DFT results

r²SCAN+rVV10 gives wurtzite InAs in P63mc a cell volume per atom of 28.1 A^3/atom. Experimentally, InAs (F-43m) has a volume of 27.79 Å³/atom (diffraction). r²SCAN+D4 predicts that rhombohedral GeSe has a cell volume per atom of 23.2 A^3/atom. As measured, GeSe (Pnma) has a volume of 22.57 Å³/atom (diffraction). r²SCAN predicts that monoclinic Lu2W3O12 in Pm, #6 has a cell volume per atom of 23.2 A^3/atom. r²SCAN+rVV10 predicts that triclinic RuAsSe in P-1, #2 has a cell volume per atom of 17.6 A^3/atom. PBEsol predicts that Si3BC3N in R3m has a cell volume per atom of 9.5 A^3/atom. r²SCAN gives monoclinic Na2Mg2Al(PO4)3 in C2, #5 a cell volume per atom of 14.3 A^3/atom. r²SCAN predicts that orthorhombic Ni5Al6O14 in Pmma, #51 has a cell volume per atom of 9.4 A^3/atom. r²SCAN gives hexagonal Mg2HgTe3 in P6_1, #169 a cell volume per atom of 34.4 A^3/atom. r²SCAN predicts that orthorhombic Ba2PbTiO6 in Amm2, #38 has a cell volume per atom of 14.6 A^3/atom. PBEsol predicts that tetragonal NbVN in P4/nmm, #129 has a cell volume per atom of 11.4 A^3/atom. HSE06 predicts that Cs4B6Sb11 in R3 has a cell volume per atom of 36.2 A^3/atom. r²SCAN+rVV10 predicts that monoclinic Ge2SeS in P2_1, #4 has a cell volume per atom of 25.2 A^3/atom. PBEsol predicts that cubic Mg3GaO in Pm-3m, #221 has a cell volume per atom of 15.3 A^3/atom. r²SCAN gives tetragonal MnCo3 in P4/mmm, #123 a cell volume per atom of 11.6 A^3/atom. HSE06+D3 gives monoclinic C5H8ON2F4 in C2/c, #15 a cell volume per atom of 9.3 A^3/atom. In the lab, C5H8ON2F4 (C2/c) shows a volume of 9.04 Å³/atom (93 K, diffraction). r²SCAN+U gives CuCrO2 in P63/mmc a cell volume per atom of 10.9 A^3/atom. As measured, CuCrO2 (P63/mmc) has a volume of 10.92 Å³/atom (diffraction).